Ag2ZnSiTe4 (space group I-4) was studied in HSE06, where its lattice thermal conductivity along the most conductive direction at room temperature from the Boltzmann transport equation with HSE06 equals 1.41 W m-1 K-1.
Within r2SCAN, with independent particles, TcCoSi4 (space group I4/mcm) is found to have an extinction coefficient κ of the film at a wavelength of 193 nm of 3.22, a thin-film refractive index (n) at λ = 193 nm of 2.14 and a thickness giving an optical density (OD) of 3 at a wavelength of 193 nm of 32 nm.
Within r2SCAN, AgCr2Te4 (space group Fd-3m) is found to have a mass per unit volume of 6.32 g/cm3, a decomposition energy (negative if stable) of -32 meV atom⁻¹, a crystal binding energy relative to isolated atoms of 3.08 eV/atom and a DOS at the Fermi level of 0.38 per eV per atom.
Within r2SCAN, SrCa2Rh (space group Cmcm) is found to have a modulus of rigidity (G) of 14 GPa and a modulus of elasticity of 36 GPa.
Within r2SCAN+rVV10, BaSrMgP2 (space group Cmc21) is found to have a r2SCAN phonon thermal conductivity in the a direction at room temperature from Boltzmann transport theory of 3.92 W m-1 K-1, a phonon thermal conductivity along b at room temperature from r²SCAN Boltzmann transport calculations of 1.67 W m-1 K-1, a c-axis lattice thermal conductivity at room temperature from the Boltzmann transport equation with r2SCAN of 2.91 W m-1 K-1, a phonon MFP at 50% of cumulative κ_L at room temperature from the Boltzmann transport equation with r2SCAN of 34.8 nm, an isotropic average of the lattice thermal conductivity tensor at room temperature without isotopic disorder (phonon Boltzmann equation, r2SCAN meta-GGA) of 2.86 W m-1 K-1 and a Γ_4ph/Γ_total of heat-carrying phonons at room temperature (r2SCAN, BTE) of 4.7 %.
Within r2SCAN+rVV10, the (211) surface of NaGaTe2 (space group I4/mcm) is found to have an E_surf of 0.4 J m⁻².
Within r2SCAN+rVV10, corundum-type gallia is found to have an incompressibility of 240 GPa. In the lab, it shows a bulk modulus of 220 GPa (powder, synchrotron X-ray diffraction in a diamond-anvil cell).
C15 TiCo2 (space group Fd-3m) was studied in r2SCAN, where its net magnetization equals 0.7 Bohr magnetons per atom.
NaLiZnS2 (space group P3m1) was studied in r2SCAN+rVV10, where its modulus of rigidity (G) equals 29 GPa and its modulus of elasticity equals 72.1 GPa.
Within r2SCAN, TlTeI3 (space group P1) is found to have an incompressibility of 9 GPa.
Within HSE06, Cs2Bi2O5 (space group Imma) is found to have a formation enthalpy of -1.0 eV/atom.
C15b Laves phase CaMgNi4(331) surface was studied in r2SCAN, where its E_surf equals 1.5 J m⁻².
scandium orthoaluminate perovskite (space group Pnma) was studied in r2SCAN, where its mass per unit volume equals 4.30 g/cm3, its decomposition energy (negative if stable) equals 14 meV atom⁻¹ and its crystal binding energy relative to isolated atoms equals 6.79 eV/atom. Experiment gives it a density of 4.28 g/cm³ (perovskite).
Within Meep, on r2SCAN with the gap of HSE06, CaVO2 (space group R-3m) is found to have an extinction ratio of the wire grid at 193 nm of 7.0 dB and a wire-grid polarizer transmittance at 193 nm of 62 %.
InAl7As8 (space group F-43m) was studied in r2SCAN, where its modulus of rigidity (G) equals 42 GPa and its modulus of elasticity equals 106 GPa.
BeSnP2 (space group I-42d) was studied in r2SCAN's bands fitted to HSE06's (with spin-orbit coupling), where its HSE06+SOC band gap of the bands used equals 1.51 eV.